crystal	symmetry	system	method	remark	result	expt.
Bi$_{2}$AsSb$_{3}$Se$_{4}$Te$_{5}$	-	2D sheet	LDA	doubtful	E$_{vac}$ − E$_{CBM}$ 4.7 eV	-
CsCuCl$_{3}$ (cesium copper trichloride)	No. 20	(001)-plane biaxial strain: +0.5%	PBEsol	-	theoretical E$_{g}$ (direct) 0.453 eV	CsCuCl3 (hexagonal, P6122): optical gap = 2.2 eV (film, 298 K, direct, UV-Vis Tauc plot)
PbSi$_{5}$	No. 12	(010)-plane biaxial strain: +3%	PET-OMat-S (machine-learned potential)	-	strain energy E$_{s}$ 17.14 meV per atom; half-trace of the in-plane stress tensor (compression negative) 3.752 GPa	-
TiMoH	Cm	-3% uniaxial strain along [001], other dimensions held	PBEsol	-	average nearest-neighbour interatomic distance 1.824 Å; shortest Ti–neighbor distance in the first coordination shell 1.849 Å; first-shell Ti bond distance (max.) 1.849 Å	-
SrCaMn$_{2}$O$_{5}$	No. 47	-	PBEsol	-	E$_{f}$ -2.3 eV per atom	-
CaF2	Fm-3m	-	WC	-	theoretical E$_{g}$ (direct) 7.640 eV	smallest direct gap = 12.1 eV (far-UV reflectance)
Li$_{2}$TaNbO$_{6}$	No. 148	-	PBEsol	-	m$_{e}$* 0.60 m_e	-
BaSrCoNiO5	Pmmm	-3% biaxial strain in the (100) plane	PBE	-	first-shell Sr bond distance (max.) 2.706 Å; strain perpendicular to the (100) plane 3.068 %	-